Simulation summary

r²SCAN+D3(BJ) gives the (110) surface of MgW4Ir5 (space group P4/mmm) (5.9 Å film) a work function φ of 4.76 eV.
HSEsol predicts that the (10-10) surface of Sc4Ni2ZnGa (space group R-3m) (3.9 Å film) has a calculated energy band gap of 0.00 eV.
MGGAC predicts that a neutral S vacancy defect (site 1 of 2) in trigonal Pt3 S2 Se2 Te2 (space group P3m1) (36-atom supercell) has a N(E) within ~0.4 eV of E_F of 0.283 states/eV per atom.
r²SCAN predicts that a neutral interstitial O atom in tetragonal ordered BeSe0.5Te0.5 (space group P-4m2) (32-atom supercell) has a largest atomic shift in the host crystal of 0.779 Å.
GGA-PBEsol gives rhombohedral Au2 Cu1 Sr1 (10-10) (space group R-3m) (film 10.2 angstroms in thickness) a N(E) within ~0.2 eV of E_F of 0.353 states/eV per atom.
r²SCAN+D3(BJ) predicts that a neutral interstitial C atom in tetragonal Au1 V1 (space group P4/nmm) (32-atom supercell, referenced to the pure elements) (remark: doubtful: it includes the strain energy of another functional's geometry) has a formation energy E_f of 2.94 eV.
HSE predicts that monoclinic Ga2 Ge1 Mg1 O6 (010) (space group C2/c) (film 10.4 angstroms in thickness) has a calculated energy band gap of 3.69 eV.
SCAN+rVV10 predicts that CuCoNiO4 (space group Imma) (remark: doubtful: a missing or small moment may come from starting with too little spin, or none) has a calculated gap between the highest occupied and lowest unoccupied levels of 0.184 eV.
r²SCAN gives a (100) slab of orthorhombic Pb3O4 (trilead tetraoxide) (space group Pbam) (film 6.8 angstroms in thickness) a surface formation energy of 0.32 J m-2.
GGA-PBEsol gives a neutral Ti vacancy defect in tetragonal Ca1 Ge1 Ir2 Ti1 (space group I-4m2) (25-atom supercell) a N(E) within ~0.4 eV of E_F of 0.614 states/eV per atom.
r²SCAN predicts that tetragonal Ba4 Bi1 Se2 (space group I4_1/amd) has a N(E) within ~0.4 eV of E_F of 0.649 states/eV per atom.
LDA gives orthorhombic Cr1 F8 Mn2 Sr1 (space group Cmmm) (remark: not the ground state) a net magnetic moment μ of 1.17 μB/atom.
MACE-MPA-0 (machine-learned potential) predicts that the (11-20) surface of Pd2Cu7 (space group P-31m) (4.5 Å film) has a surface formation energy of 1.44 J m-2.
GGA-PBEsol predicts that rhombohedral Cr3 Fe1 Nb2 (space group R-3m) has a N(E) within ~0.4 eV of E_F of 1.301 states/eV per atom, a DOS spin polarization near E_F of 6.16 % and a maximum atom-resolved spin moment of 0.922 μB.
TASK gives In substituting for Mn in a sheet of HMnCl3 (1 in 6) (remark: not the ground state) a total spin magnetic moment of the cell of 26 μB and a maximum atom-resolved spin moment of 4.636 μB.
mBEEF predicts that a slab cut parallel to the (001) plane of Mg1 Rh1 Zn1 (thickness t ≈ 14 Å (ordered-cell indices), Ag substitution at the outermost Mg sites) has a calculated energy band gap of 0.00 eV.
LDA predicts that a neutral Mg vacancy defect (site 3 of 3) in tetragonal ordered Mg2.5Zn0.5Ag2 (space group P4/mmm) (40-atom supercell) has a N(E) within ~0.4 eV of E_F of 0.279 states/eV per atom.
HSE12s predicts that Mo substituting for Ta in TiTa2W3 (space group P4/mmm) (1 in 8) has a N(E) within ~0.4 eV of E_F of 0.866 states/eV per atom.
GGA-PBEsol gives angelellite (Fe4As2O11) (remark: not the ground state) an E_f of -1.19 eV atom⁻¹.
GGA-PBEsol predicts that Mo replacing Au in A15 V3Au (1 out of 8) has a N(E) within ~0.4 eV of E_F of 1.276 states/eV per atom.
r²SCAN+SOC gives the (110) surface of MoIr (space group P4/mmm) (9.7 Å film) a N(E) within ~0.2 eV of E_F of 0.874 states/eV per atom.
r²SCAN+rVV10 gives orthorhombic La6 Pd12 Pt1 Zn4 (space group Amm2) (dopants close together) a N(E) within ~0.4 eV of E_F of 0.381 states/eV per atom.
HSE06+D3(BJ) predicts that a nanosheet of monoclinic Pt3 S5 Te1 (space group Cm) (thickness 1 layer) (remark: doubtful) has a VBM depth below vacuum of 5.77 eV.
r²SCAN gives Ti2CoPd (space group P4/mmm) a cell parameter a of 2.893 Å, a lattice parameter c of 6.888 Å, a density of 7.519 g/cm3, an average nearest-neighbor distance of 2.625 Å and a minimum nearest-neighbour distance of 2.574 Å.
SevenNet-0 (machine-learned potential) predicts that monoclinic Mg4 Mn1 Ni7 (space group P2/m) (dopants on mutually distant sites) has a binding energy E_b of the defect pair (negative for attraction) of -0.016 eV.
r²SCAN+rVV10 gives tetragonal VN (vanadium(III) nitride) (space group I4_1md) an average volume per atom of 8.4 A^3/atom. In the lab, VN (Fm-3m) shows a volume of 8.77 Å³/atom (diffraction).
HSEsol predicts that hexagonal trisodium phosphide has a calculated minimum direct band gap of 1.096 eV.
r²SCAN+D3(BJ) predicts that Hg replacing Cd in cinnabar-phase cadmium(II) telluride (1 out of 12) has an energy of substitution of 0.70 eV.
GGA-PBEsol predicts that triclinic Ge6 S3 Se2 Te1 (space group P1) has an energy relative to the composition-weighted average of Ge6TeSe5 and Ge6TeS5 in their Cm forms of 4.819 meV per atom.
HISS predicts that Au replacing Ag in hexagonal Ag1 Pt3 (space group P-6m2) (1 out of 9) has a N(E) within ~0.4 eV of E_F of 0.602 states/eV per atom.
HSE03 gives the (10-10) surface of Ni3Sn (space group P63/mmc) (13.6 Å film) a calculated energy band gap of 0.00 eV. Experimentally, bulk Ni3Sn (P63/mmc) has a band gap of 0 eV (a metal, no gap).
r²SCAN gives a neutral Ti-on-Ag antisite (site 1 of 2) in tetragonal Ag3 Au12 Ti1 (space group P4/mmm) (32-atom supercell) a N(E) within ~0.4 eV of E_F of 0.533 states/eV per atom, a DOS spin polarization near E_F of 27.38 %, a total spin magnetic moment of the cell of 4.502 μB and a maximum atom-resolved spin moment of 1.176 μB.